Calculated properties

LiKO [I4/mmm, No. 139]; DFT-LDA (remark: doubtful: it includes the strain energy of another functional's geometry); heat of formation -1.59 eV per atom
AuNi2Pt3 [P4/mmm, No. 123], at p = 5 GPa; SevenNet-0 (machine-learned potential); average volume per atom 14.3 Å³/atom
Sc6As2PSe3 [C2/m, No. 12], [100] axis strained uniaxially by +2.4%; OFR2; theoretical energy band gap 0.00 eV
GeO2 [Ima2, No. 46], [100] axis strained uniaxially by -1%; r²SCAN+SOC; theoretical minimum direct band gap 4.641 eV; vs experiment: unstrained GeO2 (rutile, P42/mnm): band gap 4.6 eV
SnPbSr2O6 [P2_1/c, No. 14], at p = 8 GPa; r2SCAN meta-GGA; theoretical minimum direct band gap 2.016 eV
TiVMo6 [P4/mmm]; r2SCAN meta-GGA; theoretical energy band gap 0.00 eV
zinc blende ZnTe; AFQMC; average volume per atom 28.2 Å³/atom; vs experiment: volume 28.08 Å³/atom (diffraction)
BiAlO2 [C2/m, No. 12]; MACE-MPA-0 (machine-learned potential); maximum zone-centre phonon frequency ω_max of the modelled cell 587.5 cm⁻¹
Ga5As3Se3 [Pmm2, No. 25]; DFT (PBEsol); minimum optical phonon frequency ω_min at the Γ point (imaginary modes negative) 40.05 cm⁻¹; lattice thermal conductivity (κ_xx + κ_yy + κ_zz)/3 at 300 K 7.186 W/m-K; average lattice thermal conductivity of the isotopically pure crystal at 300 K 7.348 W/m-K
Ga5AlN3P3 [Cm, No. 8]; BEEF-vdW; theoretical energy band gap 0.00 eV
CrSn4 [Im-3m]; AM05; total magnetic moment per atom 0.51 μB per atom
ordered Mg0.25Zn0.75Se0.25S0.25Te0.5 [Pm, No. 6]; MACE-MPA-0 (machine-learned potential); G_VRH 19.98 GPa; Young's modulus E in the Hill approximation 52.43 GPa; Poisson's ratio (Voigt–Reuss–Hill average) 0.312; polycrystalline P-wave velocity 4.009 km/s; transverse elastic wave velocity in the polycrystal 2.095 km/s; θ_D^el 233.3 K
PtRhMo2 [Pmmm, No. 47]; DFT (PBEsol); minimum optical phonon frequency ω_min at the Γ point (imaginary modes negative) 116.5 cm⁻¹
ordered K1.5Na0.5HOCl [Pm, No. 6]; DFT-LDA; hole eff. mass (directional harmonic avg.) 2.342 m0
α-SnS, [001] axis strained uniaxially by -2%; PET-OMat-S (machine-learned potential); average volume per atom 25.5 Å³/atom; vs experiment: unstrained SnS (Pnma): volume 24.54 Å³/atom (diffraction)
ordered Cs0.5K0.5LiSe [P4mm, No. 99]; DFT-LDA; heat of formation -1.25 eV per atom
PdNi2O4 [Cmmm, No. 65]; r2SCAN meta-GGA (remark: not the ground state); crystallographic density D_x 6.391 g/cm3; average nearest-neighbour interatomic distance 2.025 Å; a 5.891 Å; cell length b 8.464 Å; unit-cell edge length c 2.999 Å; mean separation ⟨d⟩ between nickel and its 6 closest neighbors 2.111 Å
ZnBa2H6 [P-3m1, No. 164], -1.2% equibiaxial strain in (0001); DFT (PBEsol) (remark: without LO-TO splitting); top zone-centre optical mode 1216 cm⁻¹
Sr2Fe2OS2H2 [I4/mmm]; HSE06 hybrid DFT (remark: doubtful); theoretical energy band gap 1.64 eV
Zr3Se2 [I4/mmm, No. 139]; r²SCAN+D3(BJ); density of electronic states g(E) within roughly 0.4 eV on either side of the Fermi level 0.459 states/eV per atom
TaZrLuO6 [P4_2nm, No. 102]; DFT (PBEsol); K_0 205 GPa
Ti2Rh [I4/mmm]; PET-OMAD-S (machine-learned potential); minimum optical phonon frequency ω_min at the Γ point (imaginary modes negative) 179.7 cm⁻¹
Ir2VTaO8 [Immm, No. 71]; PBEsol+U; density of electronic states g(E) within roughly 0.4 eV on either side of the Fermi level 0.298 states/eV per atom; spin polarization around the Fermi energy 4.31 %; maximum local spin moment 1.265 μ_B
PdNb2 [I4/mcm, No. 140], same cell size and shape as Nb2Ni; PET-OMat-S (machine-learned potential); minimum optical phonon frequency ω_min at the Γ point (imaginary modes negative) 87.91 cm⁻¹
TiPtNiZn [I-4m2]; DFT (PBEsol); heat of formation -0.65 eV per atom
PtN2 [Pa-3, No. 205]; QSGW; theoretical minimum direct band gap 2.655 eV
Ba3LaY3O9 [R3]; DFT (PBEsol); theoretical energy band gap 3.56 eV
Ti2As [P4/nmm, No. 129], same cell size and shape as Sc2As; DFT (PBEsol); theoretical energy band gap 0.00 eV
chalcopyrite ZnSiAs2, at p = 1.5 GPa; r2SCAN meta-GGA; total (electronic + ionic) dielectric constant 12.4
YSbSe4 [P-1, No. 2], at p = 0.5 GPa; rVV10 (remark: without LO-TO splitting); top zone-centre optical mode 244 cm⁻¹
CuCsTe [P-6m2, No. 187]; r2SCAN meta-GGA (remark: without LO-TO splitting); top zone-centre optical mode 169 cm⁻¹
Au3SbSe4 [I-42m]; r²SCAN+SOC; heat of formation 0.04 eV per atom